r²SCAN run on K2HfTaO6 (I4/mmm) finished: unit-cell parameter a = 5.750 Å, c = 8.130 Å, crystallographic density D_x = 6.594 g/cc, average nearest-neighbor distance = 2.176 Å
HSE run on GeP4Pd2Si5 (P1, no. 1), uniaxially strained by -4.5% along [010] finished: unit-cell parameter a = 4.924 Å, lattice constant b = 5.294 Å, c = 8.187 Å, crystallographic density D_x = 4.505 g/cc, average nearest-neighbor distance = 2.270 Å, smallest first-neighbour distance of silicon = 2.212 Å
GGA-PBEsol run on CoCuAuNi2 (P4mm) finished: unit-cell parameter a = 2.649 Å, c = 17.07 Å, crystallographic density D_x = 12.11 g/cc, average nearest-neighbor distance = 2.483 Å, smallest first-neighbour distance of gold = 2.649 Å, longest Au–X distance (X = first-shell neighbor) = 2.713 Å
r²SCAN run on CdCrIO6 (P-31c, no. 163), ferromagnetic order finished: unit-cell parameter a = 5.115 Å, c = 9.651 Å, crystallographic density D_x = 5.883 g/cc, average nearest-neighbor distance = 1.947 Å
HSE run on K2SnSeTe (P21/m) finished: unit-cell parameter a = 9.248 Å, lattice constant b = 4.485 Å, c = 9.852 Å, crystallographic density D_x = 3.359 g/cc, average nearest-neighbor distance = 2.946 Å, angle β between the conventional lattice vectors a and c = 102.5 degrees
r²SCAN run on La2GaTe (lanthanum gallium telluride) (R-3m, no. 166) finished: unit-cell parameter a = 4.379 Å, c = 23.85 Å, crystallographic density D_x = 5.975 g/cc, average nearest-neighbor distance = 3.189 Å
GGA-PBEsol run on intermetallic Fe3Ir (P4/mmm, no. 123), (001) in-plane biaxial strain of +3.6% finished: unit-cell parameter a = 4.271 Å, c = 2.760 Å, crystallographic density D_x = 11.86 g/cc, average nearest-neighbor distance = 2.543 Å, smallest first-neighbour distance of iron = 2.543 Å, longest Fe–X distance (X = first-shell neighbor) = 2.543 Å
HSE06+D3 run on C4H7BrINS2 (Cc), -3% uniaxial strain along [100] finished: unit-cell parameter a = 15.26 Å, lattice constant b = 5.910 Å, c = 12.28 Å, crystallographic density D_x = 2.433 g/cc, average nearest-neighbor distance = 1.389 Å, smallest first-neighbour distance of sulfur = 1.692 Å; vs lab value: C4H7BrINS2 (Cc): a = 15.687, b = 5.807, c = 12.675 Å (293 K, X-ray diffraction, on the paper's own axes)
r²SCAN run on Ge3Ni5Pt3Si5 (Cm, no. 8), under 6 GPa finished: unit-cell parameter a = 10.61 Å, lattice constant b = 6.872 Å, c = 7.842 Å, crystallographic density D_x = 9.703 g/cc, average nearest-neighbor distance = 2.318 Å, smallest first-neighbour distance of platinum = 2.374 Å
r²SCAN run on intermetallic Ta5Nb (P-3m1, no. 164), uniaxially strained by +0.75% along [0001] finished: unit-cell parameter a = 4.671 Å, c = 5.758 Å, crystallographic density D_x = 15.22 g/cc, average nearest-neighbor distance = 2.851 Å, smallest first-neighbour distance of niobium = 2.853 Å, longest Nb–X distance (X = first-shell neighbor) = 2.879 Å
r²SCAN run on CaMg2Ir (Cmcm), +0.5% biaxial strain in the (001) plane finished: unit-cell parameter a = 4.265 Å, lattice constant b = 10.44 Å, c = 7.971 Å, crystallographic density D_x = 5.259 g/cc, average nearest-neighbor distance = 2.785 Å, smallest first-neighbour distance of iridium = 2.707 Å
r²SCAN run on BaLa2O2 (barium lanthanum oxide) (I4/mmm, no. 139) finished: unit-cell parameter a = 4.185 Å, c = 19.83 Å, crystallographic density D_x = 4.275 g/cc, average nearest-neighbor distance = 2.744 Å, smallest first-neighbour distance of barium = 4.185 Å, longest Ba–X distance (X = first-shell neighbor) = 4.185 Å
rev-vdW-DF2 run on MnNiS3Se (Cm, no. 8) finished: unit-cell parameter a = 11.55 Å, lattice constant b = 3.380 Å, c = 5.908 Å, crystallographic density D_x = 4.741 g/cc, average nearest-neighbor distance = 2.301 Å, angle β between the conventional lattice vectors a and c = 118.7 degrees
r²SCAN run on intermetallic TaNb5W4Mo2 (I4mm, no. 107) finished: unit-cell parameter a = 4.557 Å, c = 19.38 Å, crystallographic density D_x = 12.98 g/cc, average nearest-neighbor distance = 2.788 Å
HSE run on AlAuCuInTe4 (I-4, no. 82), (110) in-plane biaxial strain of +1.6% finished: unit-cell parameter a = 6.233 Å, c = 12.71 Å, crystallographic density D_x = 6.140 g/cc, average nearest-neighbor distance = 2.667 Å, smallest first-neighbour distance of gold = 2.749 Å, longest Au–X distance (X = first-shell neighbor) = 2.764 Å
r²SCAN run on Ba3Sr5Mg (Imm2), -0.75% biaxial strain in the (010) plane finished: unit-cell parameter a = 5.021 Å, lattice constant b = 13.90 Å, c = 13.76 Å, crystallographic density D_x = 3.025 g/cc, average nearest-neighbor distance = 3.991 Å, smallest first-neighbour distance of magnesium = 3.902 Å
HSE run on Cd3S3TeZn (P3m1, no. 156), under 4 GPa finished: unit-cell parameter a = 4.087 Å, c = 13.62 Å, crystallographic density D_x = 5.279 g/cc, average nearest-neighbor distance = 2.466 Å, smallest first-neighbour distance of cadmium = 2.478 Å, longest Cd–X distance (X = first-shell neighbor) = 2.751 Å
r²SCAN run on ZnS (zinc sulfide) (P6_3mc, no. 186), uniaxially strained by +1.2% along [11-20] finished: unit-cell parameter a = 3.807 Å, c = 43.48 Å, crystallographic density D_x = 4.117 g/cc, average nearest-neighbor distance = 2.333 Å, smallest first-neighbour distance of sulfur = 2.332 Å, longest S–X distance (X = first-shell neighbor) = 2.343 Å; vs lab value: unstrained ZnS (phase not stated): density 4.09 g/cm³ (298 K, CVD)
HSE run on AuRhSe2 (gold rhodium selenide) (P6_3/mmc, no. 194) finished: unit-cell parameter a = 3.723 Å, c = 14.59 Å, crystallographic density D_x = 8.682 g/cc, average nearest-neighbor distance = 2.435 Å, smallest first-neighbour distance of gold = 2.421 Å, longest Au–X distance (X = first-shell neighbor) = 2.421 Å
r²SCAN run on intermetallic TiTaCo2Al4 (Pmm2, no. 25) finished: unit-cell parameter a = 2.887 Å, lattice constant b = 4.320 Å, c = 8.969 Å, crystallographic density D_x = 6.748 g/cc, average nearest-neighbor distance = 2.502 Å, smallest first-neighbour distance of aluminum = 2.417 Å
HSE06+D3 run on C4Cl6 (C2/m), at 6 GPa finished: unit-cell parameter a = 7.378 Å, lattice constant b = 8.691 Å, c = 5.566 Å, crystallographic density D_x = 2.492 g/cc, average nearest-neighbor distance = 1.581 Å, smallest first-neighbour distance of chlorine = 1.749 Å
r²SCAN run on Nb5Si3 (niobium silicide) (I4/mcm, no. 140), (110) in-plane biaxial strain of -2.4% finished: unit-cell parameter a = 6.561 Å, c = 11.60 Å, crystallographic density D_x = 7.306 g/cc, average nearest-neighbor distance = 2.537 Å, smallest first-neighbour distance of niobium = 2.545 Å, longest Nb–X distance (X = first-shell neighbor) = 3.199 Å; vs lab value: unstrained Nb5Si3 (I4/mcm): density 7.16 g/cm³; unstrained Nb5Si3 (α, tetragonal, Cr5B3 type, I4/mcm): a = 6.57, c = 11.884 Å
r²SCAN run on C8Si6TaV (Pm, no. 6) finished: unit-cell parameter a = 5.389 Å, lattice constant b = 3.115 Å, c = 10.63 Å, crystallographic density D_x = 4.693 g/cc, average nearest-neighbor distance = 1.903 Å, angle β between the conventional lattice vectors a and c = 100.3 degrees
r²SCAN run on β-CNb2, under 9 GPa finished: unit-cell parameter a = 5.369 Å, c = 4.891 Å, crystallographic density D_x = 8.069 g/cc, average nearest-neighbor distance = 2.165 Å, smallest first-neighbour distance of niobium = 2.163 Å, longest Nb–X distance (X = first-shell neighbor) = 2.182 Å; vs lab value: CNb2 (Fe2N type, P63/mmc) at ambient pressure: density 7800 kg/m³; CNb2 (hexagonal, P-31m) at ambient pressure: a = 5.417, c = 4.972 Å